First-principles data

formula & space group & theory & calculated band gap E$_g$ [eV] & experiment \\
\hline
calcium strontium orthosilicate & Pnma & HSE & 5.74 & - \\
Pd$_{13}$Sn$_2$ & P-1 & r2SCAN+rVV10 & 0.00 & - \\
barium trimolybdate & P2$_1$/c & G0W0 with spin-orbit coupling & 4.22 & - \\
Mg$_2$VN$_3$ & Cc & HSE & 2.73 & - \\
In$_7$SbSe$_{20}$ & Cm & HSE & 1.34 & - \\
K$_3$AuI$_6$ & P2$_1$/c & HSE & 1.48 & - \\
CoAuTe$_4$ & P2/m & r²SCAN & 0.00 & - \\
Lu$_3$AlO$_6$ & R-3 & HSE & 6.09 & - \\
ordered ZnSe$_{0.25}$S$_{0.75}$ & I-42m & HSE & 3.14 & - \\
Ti8O13 & R-3 & HSE & 1.49 & - \\
alpha-copper gallium oxide & - & HSE & 2.46 & band gap 2.55 eV (powder, optical absorption) \\
Ti$_4$V$_7$ReO$_{28}$ & R3 & HSE & 0.95 & - \\